Simulation summary

We ran MACE-MPA-0 (machine-learned potential) on ScFeCo2Sb2 (Pmn21) and found that its atomic volume is 17.7 Å³/atom.
When the Cl_{P} defect (6-fold site) in Co6 P4 Ti1 (P-6m2) (1 out of 12) is calculated with vdW-DF-cx (remark: doubtful: it includes the strain energy of another functional's geometry), the substitution energy is 2.67 eV.
When the neutral Vac_{Nb} defect in Nb2CP MAX phase (32-site supercell) is calculated with r2SCAN, the average outward movement of the atoms coordinating the defect site is -0.009 Å and the maximum atomic displacement in the host lattice is 0.087 Å.
When the (11-20) surface of SrMgPd2 (R-3m) (4.5 Å film) is calculated with r2SCAN+rVV10, the work function is 3.75 eV.
When a (311) slab of Rh3 Ru1 (Pm-3m) (9.1-Å-thick slab) is calculated with r2SCAN, the DOS within ~0.2 eV of E_F is 1.480 states/eV per atom.
We ran HSE06+D3(BJ) on the As_{S} defect in S1 Sb2 Se2 (R3m) (1 out of 7) and found that its computed width of the largest electronic gap close to E_F is 0.343 eV and its computed E_LUMO − E_HOMO is 0.000 eV. In experiments on S1 Sb2 Se2 (alloy, Pnma), the band gap is 1.25 eV (nanostructure, optical absorption).
When a (001) thin film of Mo1 Nb2 Ti4 (thickness ≈ 12 Å, indexed as {11-20} in the underlying hexagonal cell, V substituted for the outermost Nb) is calculated with HSE06, the computed E_g is 0.00 eV.
We ran HSE12s on Ca5 Sb3 (P63/mcm) and found that its DOS within ~0.4 eV of E_F is 0.234 states/eV per atom.
We ran PBEsol on the Ta_{Nb} defect in In1 Nb1 Pt6 (P4/mmm) (1 out of 4) and found that its substitution energy is -0.29 eV.
When Ge2SnSiO8 (P-1) is calculated with MACE-MPA-0 (machine-learned potential), the G_Hill is 128.8 GPa, the VRH Young's modulus is 321.5 GPa, the highest phonon frequency at q = 0 for the cell used in the calculation is 800.7 cm⁻¹, the mixing energy relative to GeSiO4 and GeSnO4 in the P21/c structure is 38.41 meV per atom, the VRH Poisson's ratio is 0.249 and the longitudinal wave velocity of the polycrystalline aggregate is 8.109 km s⁻¹.
We ran PBEsol on a (110) slab of Au6 Cu1 In2 (P42/mnm) (12.5-Å-thick slab) and found that its work function is 4.81 eV.
We ran r2SCAN on a (111) slab of B1 Ca2 Rh6 (Fm-3m) (18.7-Å-thick slab) and found that its work function is 3.93 eV.
We ran LDA on PtPd3P (C2/m) and found that its DOS within ~0.4 eV of E_F is 0.484 states/eV per atom.
We ran HSE06 on a (100) slab of Al1 La2 Si1 (P21/m) (5.8-Å-thick slab) and found that its computed E_g is 0.00 eV.
We ran HSE06 on a 2D form of F2 O1 Pt1 and found that its electron affinity is 7.88 eV.
When PbGe3Si4C4Sn4 (C2) is calculated with r2SCAN, the atomic volume is 18.7 Å³/atom.
We ran r2SCAN on the neutral Vac_{Zn} defect (site 6 of 7) in Hg1 S7 Te1 Zn7 (Pm) (32-site supercell) and found that its average outward movement of the atoms coordinating the defect site is -0.098 Å and its maximum atomic displacement in the host lattice is 0.391 Å.
When a (101) thin film of Ru2 Ta3 W1 (thickness ≈ 9 Å, indexed as {310} in the underlying cubic cell, Co substituted for the outermost Ru) is calculated with PBEsol, the average nearest-neighbor distance is 2.595 Å, the geometric thickness (center to center of the outermost atoms) is 7.647 Å and the distance from a substituted site to the nearest host atom in the film is 2.438 Å.
When a neutral Mg-on-Ga antisite in Mg2Ga3AlO8 (R3m) (28-atom cell, from the pure elements) is calculated with SevenNet-l3i5 (machine-learned potential), the ΔE_f is -0.02 eV.
When a (11-20) slab of Al3 As1 Ga1 N3 (P3m1) (6.5-Å-thick slab) is calculated with HSE03+SOC, the IP is 4.89 eV.
We ran PBEsol on FeRhNi2 (I4/mmm) and found that its bulk modulus is 228 GPa.
We ran GFN1-xTB (tight binding) on ordered Hf0.125Zr1.875S (P3m1) (remark: doubtful: the cell isn't fully relaxed) and found that its DOS within ~0.4 eV of E_F is 4.129 states/eV per atom.
When the N_{O} defect (site 2 of 8) in ordered Hf0.75Zr0.25O2 (Pm) (1 out of 16) is calculated with DD-RSH-CAM (remark: doubtful), the computed width of the largest electronic gap close to E_F is 3.486 eV.
When Al1 Fe9 Ga2 (P-3m1) is calculated with r2SCAN+rVV10, the formation energy is -0.15 eV per atom.
When the neutral Vac_{Ni} defect (site 2 of 3) in Hf2 Ni9 Y1 (C2/m) (36 atoms per supercell, pure elements as reference) is calculated with PET-OMat-S (machine-learned potential), the ΔE_f is 1.00 eV.
We ran r2SCAN+D3(BJ)-ATM on a (100) slab of As1 S1 Sc1 (P4/nmm) (7.3-Å-thick slab) and found that its electron affinity is 4.35 eV.
When the La_{Y} defect (15-fold site) in Ag1 Y5 Zn2 (Fmmm) (1 out of 20) is calculated with r2SCAN, the a is 10.47 Å, the cell length b is 10.46 Å, the c lattice constant is 15.35 Å, the mean distance between the dopant and its 15 nearest neighbours is 3.606 Å and the volume change per atom is 0.828 %.
We ran PBEsol on the Hg_{Zn} defect in Ge2 K2 O6 Zn1 (C2221) (1 out of 4) and found that its computed width of the largest electronic gap close to E_F is 2.472 eV and its computed E_LUMO − E_HOMO is 2.472 eV.
We ran PBEsol on a (10-10) slab of Ag6 La1 Sr2 (P6/mmm) (14.2-Å-thick slab) and found that its DOS within ~0.2 eV of E_F is 0.532 states/eV per atom.
When a (11-20) slab of As1 I1 Ra2 (R-3m) (4.9-Å-thick slab) is calculated with PET-MAD-S 1.6 (machine-learned potential), the specific surface energy is 0.37 J/m².
We ran LDA on Al1 Cu1 Ge1 (F-43m) and found that its DOS within ~0.2 eV of E_F is 0.263 states/eV per atom and its ⟨v_F⟩ is 9.986 10⁵ m/s.
When the neutral Vac_{Fe} defect (site 4 of 4) in Co3 Fe13 (P4/mmm) (Co-rich environment, 32 atoms per supercell) is calculated with MACE-MPA-0 (machine-learned potential), the ΔE_f is 2.16 eV.